First-principles data

1. ordered Si0.5Ge0.375Sn0.125 (Pm), neutral interstitial Si (Si_i), +0.75% biaxial strain in the (100) plane of the ordered structure, 32-atom supercell: DFT-HSE06 calculated gap between filled and empty levels 0.000 eV
2. InAlN2 (I-42d), (110) surface, 6.6 Å film: DFT-PBEsol electron affinity 4.3 eV
3. Si5C3, 2D form: DFT-PBEsol ionization potential 4.9 eV
4. MgAl2S4 (R-3m), 2D form, 1-layer: r2SCAN+D4 ionization potential 5.6 eV
5. Cr2Te3 (R-3): DFT-PBEsol net magnetic moment 1.2 μB per atom [lab value: Cr2Te3 (P-31c): net moment = 0.8 μB/atom (from magnetisation measurements)]
6. FeCoNiAl (P4mm): DFT-PBEsol formation energy -0.3 eV per atom
7. α-CdSO4 (Pmn21), (100) surface, 6.6 Å film: SevenNet-l3i5 (machine-learned potential) surface energy 0.3 J/m²
8. WC-type TaC (P-6m2), (11-20) surface, 6.1 Å film: MACE-MPA-0 (machine-learned potential) surface energy 2.3 J/m² [lab value: TaC (phase not stated): mean surface energy = 1.29 J/m² (1373 K)]
9. sudburyite (PdSb) (P63/mmc), (10-10) surface, t_film = 7.0 Å: DFT-PBE density of states within about 0.2 eV of the Fermi level 0.918 states/eV per atom
10. L11 NiCu (R-3m): DFT-PBEsol density of states within about 0.2 eV of the Fermi level 0.854 states/eV per atom, mean Fermi velocity 3.478 10⁵ m/s
11. ordered In0.2Ga0.8P (Cm), neutral vacant Ga site (VGa) (site 3 of 4), periodic cell with 30 atoms: PBE+D3 largest spin moment on one atom 0.281 μB
12. FeCoNi (I4mm), (100) surface, 4.9 Å film: DFT-PBEsol net magnetic moment 1.7 μB per atom
13. IrSi, (100) slab, about 8 Å thick, with aluminum in place of the outermost silicon: DFT-PBE work function 4.5 eV
14. ordered SnSe1.25S0.75 (Cm), 2D form, 3 layers thick: HSE06@PBE (remark: doubtful) ionization potential 6.5 eV
15. TiHfCN (R3m), neutral vacant C site (VC), 64-atom supercell, elemental reference states: PET-OMAD-S (machine-learned potential) formation energy 1.8 eV
16. Al3V3N8 (Pm), neutral vacant N site (Va_N) (site 5 of 8), 28-atom supercell, elemental reference states: DFT-PBEsol formation energy 2.6 eV
17. IrSn2 (Fm-3m): DFT-PBEsol density of states within about 0.4 eV of the Fermi level 0.443 states/eV per atom
18. MgPbSeTe (R3m), neutral antisite Se on the Pb sublattice (SePb), periodic cell with 28 atoms: DFT-PBE mean outward shift of the defect site's first shell of neighbours 0.078 Å, largest shift of a host atom 0.232 Å
19. ordered K0.2Na0.8Cl (Immm), neutral vacant Cl site (VCl) (site 3 of 3), 30-atom supercell, elemental reference states: SevenNet-0 (machine-learned potential) formation energy 2.6 eV
20. (110) B2 NiAl surface, t_film = 4.0 Å: PET-OMat-S (machine-learned potential) surface energy 1.6 J/m²
21. HfPt2S6 (C2/m): PBE+D3(BJ) (remark: doubtful) mean electron effective mass 0.49 electron masses
22. (11-20) PtTe surface (R-3m), t_film = 5.9 Å: DFT-PBE work function 4.6 eV
23. (001) α-cristobalite SiO2 surface (P43212), t_film = 15.5 Å: PBE+D3 ionization potential 7.8 eV [lab value: SiO2 (amorphous): ionisation energy = 9.4 eV]
24. dolomite-type MgB2SnO6, Si dopant on a B site (SiB), 25% Si-doped: revTPSS (remark: doubtful) net spin moment of the cell 0.440 μB, largest spin moment on one atom 0.177 μB
25. GeTiO3 (R-3), 2D form, 2 layers thick: DFT-PBEsol ionization potential 5.4 eV
26. WS2, neutral S vacancy in a sheet, 36-atom cell: DFT-PBEsol ionization potential 5.8 eV
27. WMoGe2Si2 (Amm2), Hf substituting for W, 25% Hf: DFT-PBE lattice constant a 4.668 Å, lattice constant b 4.674 Å, lattice constant c 8.154 Å, mean distance from the doped site to its 10 nearest neighbours 2.745 Å, change in volume per atom 2.183 %
28. C11b NbSi2, Ge dopant on a Si site (GeSi), on 1 of 18 sublattice sites: DFT-PBEsol lattice constant a 3.262 Å, lattice constant c 8.219 Å, mean distance from the doped site to its 10 nearest neighbours 2.710 Å, change in volume per atom 0.557 %
29. Li2CdSiO4 (C2221): revTPSS (remark: doubtful) hole mass (harmonic mean over directions) 2.541 m_e
30. (11-20) InGaAlP3 surface (P3m1), t_film = 7.9 Å: HSE06@PBE calculated smallest direct gap 2.316 eV
31. ScVAlAs (Pmn21): MACE-MPA-0 (machine-learned potential) lowest optical phonon at the zone centre (negative if imaginary) 83.39 cm⁻¹
32. MgAlB4 (Immm), neutral vacant Al site (VAl), 24-atom supercell, elemental reference states: DFT-PBEsol formation energy 2.3 eV